Calculated properties

Compound	Space group	Case	Functional	Remark	Result	measured
orthorhombic In$_3$P$_2$As	#44	-	PBEsol	doubtful: the gap is so narrow that the bands may be inverted	hole effective mass m$_h$* harmonically averaged over directions 0.050 m_e	-
2H-tungsten diselenide	-	biaxial ε$_∥$ = -0.5%, (0001) plane	GFN1-xTB (tight binding)	-	hole effective mass m$_h$* harmonically averaged over directions 0.806 m_e; strain energy per atom 0.594 meV per atom; avg. in-plane stress (+ = tension) -1.028 GPa	WSe2 (1H monolayer, P63/mmc): hole mass 0.4 m_e (monolayer, doped, scanning SET compressibility)